Hf5Al2 [C2/m], pressure: 6 GPa by r2SCAN => theoretical band-gap energy 0.00 eV
AgCuHgPbSe4 [I-4] by r2SCAN+SOC => theoretical band-gap energy 0.00 eV
Hg4S2SeTe [P-4m2] by r2SCAN+D3(BJ)-ATM => theoretical band-gap energy 0.00 eV
VRh [Cmmm] by PET-OMAD-S (machine-learned potential) => cell volume per atom 13.1 Å³/atom [expt.: VRh (P4/mmm): volume 13.58 Å³/atom (diffraction)]
elpasolite cesium silver bismuth bromide, pressure: 6 GPa by PBEsol => lowest q = 0 optical phonon frequency ν_opt (minus sign if imaginary) -33.41 cm^-1
Hf2GeS4Se2 [Cm] by r2SCAN-L => theoretical E_g^dir 0.823 eV
InGa5P4As2 [P1] by r2SCAN+SOC => hole eff. mass (directional harmonic avg.) 0.203 m0
Cu2HgSiS4 [I-42m] by PBEsol => cell volume per atom 18.8 Å³/atom